Computed values

- MgCd2Se3 (space group P3m1): PET-OMAD-S (machine-learned potential) volume per atom 27.5 Å³ per atom
- TiV2SiC4 (space group P3m1): PBEsol lowest optical phonon frequency at Γ (imaginary shown as negative) 94.41 cm^-1
- magnesium orthogermanate (space group Imma): HSE06 (remark: without LO-TO splitting) highest Γ-point phonon frequency 813 cm^-1 [lab value: Mg2GeO4 (Fd-3m): highest zone-centre phonon 777 cm⁻¹ (powder, Raman)]
- InGeSbS (space group P3m1): r²SCAN+D3(BJ) (remark: without LO-TO splitting) highest Γ-point phonon frequency 270 cm^-1
- Al2Ga4N3P3 (space group P3m1): PET-OMAD-S (machine-learned potential) (remark: without LO-TO splitting) highest Γ-point phonon frequency 684 cm^-1
- Cs2NaIrO6 (cesium sodium iridium oxide) (space group Fm-3m): BLYP (remark: doubtful: it includes the strain energy of another functional's geometry) formation energy -1.08 eV/atom
- Sc4PAs3 (space group Cmmm), uniaxial [010] strain of -1.5%: HSE06 electronic DOS in a window of about ±0.2 eV centered on the Fermi energy 0.081 states/eV per atom, strain energy 2.958 meV atom⁻¹, σ (uniaxial, tension positive) -3.240 GPa
- YScSi2 (yttrium scandium silicide) (space group Amm2): r²SCAN+SOC formation energy -0.87 eV/atom
- Al3Ga4P4As3 (space group R3m): MACE-MPA-0 (machine-learned potential) G_VRH 39.62 GPa, Young's modulus (Voigt–Reuss–Hill average) 102.4 GPa, elastic stiffness constant C11 142.3 GPa, elastic stiffness constant C12 57.04 GPa, elastic stiffness constant C13 47.26 GPa, elastic stiffness constant C33 152.7 GPa
- rhodium tribromide (space group C2/m), under an applied pressure of 4 GPa: LDA calculated direct band gap 0.842 eV
- HgCu2GeSe2Te2 (space group Fmm2), (010) biaxial strain, ε = -0.8%: HSE06 (remark: doubtful) calculated direct band gap 0.371 eV
- eta-Sn4Au (space group Ccce), uniaxial [001] strain of -1.6%: r²SCAN electronic DOS in a window of about ±0.2 eV centered on the Fermi energy 0.414 states/eV per atom, strain energy 1.663 meV atom⁻¹, σ (uniaxial, tension positive) -1.112 GPa
- intermetallic Cu3AgIn (space group Cm), under an applied pressure of 10 GPa: r²SCAN volume per atom 13.6 Å³ per atom
- Ta3ZrVN5 (space group P3m1): r²SCAN formation energy -1.32 eV/atom
- MoNiSi2 (molybdenum nickel silicide) (space group P4/nmm): HSE06 volume per atom 12.8 Å³ per atom
- Tl2KRbBr2Cl2 (space group P2/m): r²SCAN0 mixing energy relative to RbKTl2Cl4 and RbKTl2Br4 in the P2/m structure 11.09 meV atom⁻¹